First-principles data

| crystal | space group | functional | rigidity modulus [GPa] | E-modulus [GPa] | Poisson's ratio (μ) | crystallographic density D_x [g/cc] | inverse volume compressibility [GPa] | universal anisotropy index (5G_V/G_R + K_V/K_R − 6) | expt. |
|---|---|---|---|---|---|---|---|---|---|
| CaAl4Te7 | Pmn21 | r²SCAN+rVV10 | 12.4 | 30.5 | 0.23 | 4.19 | 19.0 | 0.69 | - |
| 4H-Ag | - | DFT (r2SCAN) | 27.0 | 74.4 | 0.38 | 10.3 | 103 | 0.47 | Ag (Fm-3m): shear modulus 28 GPa (approximate); Ag (cubic close-packed, Fm-3m): density 10.5 g/cm³; Ag (fcc, Fm-3m): Young's modulus 75.8 GPa (average), Poisson's ratio 0.37; Ag (phase not stated): bulk modulus 107.3 GPa (80 K, isothermal) |
| Cu3GeSe3S | Cm | DFT (r2SCAN) | 27.8 | 74.2 | 0.34 | 5.46 | 75.3 | 0.92 | - |
| CaCo(SO4)2 | C2/m | r²SCAN+U | 33.5 | 85.8 | 0.28 | 3.26 | 60.0 | 1.0 | - |
| SrCaCu2Ge2 | P-3m1 | DFT (r2SCAN) | 27.8 | 72.1 | 0.30 | 5.05 | 55.2 | 0.92 | - |
| FeSb2F8 | P-1 | r²SCAN+U+rVV10 | 14.4 | 38.3 | 0.32 | 4.74 | 29.9 | 13 | - |
| Rb3Fe2Cl9 | P-3m1 | r²SCAN+U+rVV10 | 14.2 | 35.8 | 0.26 | 3.21 | 24.8 | 0.43 | - |
| BaLaMg4 | F-43m | DFT (r2SCAN) | 17.2 | 43.2 | 0.26 | 3.34 | 29.5 | 0.06 | - |
| C8H3Cl2CuNO4 | P21/c | r²SCAN+rVV10 | 11.6 | 30.0 | 0.30 | 2.13 | 14.6 | 16 | - |
| CaLaPd2Al4 | Amm2 | DFT (r2SCAN) | 33.9 | 87.5 | 0.29 | 4.96 | 65.2 | 1.1 | - |
| CoPt5Sb | P4/mmm | DFT (r2SCAN) | 74.7 | 200 | 0.34 | 16.5 | 203 | 0.39 | - |
| Li2Si2O5 | Ccc2 | DFT (r2SCAN) | 52.5 | 130 | 0.24 | 2.46 | 81.5 | 0.31 | Young's modulus 122 GPa (polycrystal, 295 K, ultrasonic resonance), Poisson's ratio 0.19 (polycrystal), density 2.454 g/cm³ (orthorhombic); Li2Si2O5 (amorphous): shear modulus 30 GPa |